Within WC, CaCuBi [P4/nmm] is found to have a near-Fermi-level density of states (DOS, window half-width ≈ 0.2 eV) of 0.148 states/eV per atom.

H8NC3Cl [#14] (+1.2% uniaxial strain along [010]) was studied in r2SCAN+D3(BJ)-ATM, where its cell volume per atom equals 9.2 Å3/atom. In experiments on unstrained H8NC3Cl (P21/c), the volume is 9.42 Å³/atom (296 K, diffraction).